rock-salt InN [Fm3̄m, no. 225], [110] axis strained uniaxially by -3%
functional: r2SCAN+SOC
volume per atom: 12 Å³/atom
expt.: unstrained InN (P63mc): volume 15.39 Å³/atom (diffraction)

Ag2 Sr1 Zn3 [P6/mmm, no. 191]
functional: vdW-DF-cx
volume per atom: 19 Å³/atom

P5 Ta3 [Cmcm, no. 63], +3% (010) biaxial strain
functional: PBEsol
remark: doubtful: it relaxed to a cell whose proportions differ from the given one's by over 8%
volume per atom: 18 Å³/atom

TaRhCo4 [F-43m]
functional: PBEsol
volume per atom: 12 Å³/atom

NaLiCoSnO4 [P2/m]
functional: MACE-MPA-0 (machine-learned potential)
volume per atom: 11 Å³/atom

La1 P2 Pt2 Sr1 [P3̄m1, no. 164]
functional: SOGGA
volume per atom: 21 Å³/atom

γ-GaSe [R3m], -1% uniaxial strain along [1-100]
functional: LDA
volume per atom: 23 Å³/atom
expt.: unstrained GaSe (P63/mmc): volume 24.24 Å³/atom (diffraction)

Hf1 Mg2 Zn3 [P4/mmm, no. 123]
functional: LDA
volume per atom: 16 Å³/atom

ZrSnO4 [Cmmm], at 4 GPa
functional: optB88-vdW
volume per atom: 13 Å³/atom

Hf1 V5 [P3̄m1, no. 164]
functional: AM05
volume per atom: 14 Å³/atom

Ca1 O6 Pb2 Pt1 [Cmmm, no. 65], at p = 5 GPa
functional: mBEEF
volume per atom: 14 Å³/atom

Al1 Ga1 In1 P3 [Imm2, no. 44]
functional: GFN1-xTB (tight binding)
volume per atom: 23 Å³/atom

Mo3 Ti1 V4 [P4/mmm, no. 123]
functional: r2SCAN
volume per atom: 14 Å³/atom

Br1 I2 In1 Pb1 [Cm, no. 8]
functional: r2SCAN+rVV10
volume per atom: 39 Å³/atom

Cu1 Ge1 Ti2 [P4/mmm, no. 123]
functional: r2SCAN
volume per atom: 15 Å³/atom

Au1 Bi1 Sn1 [P3m1, no. 156]
functional: PBEsol
volume per atom: 26 Å³/atom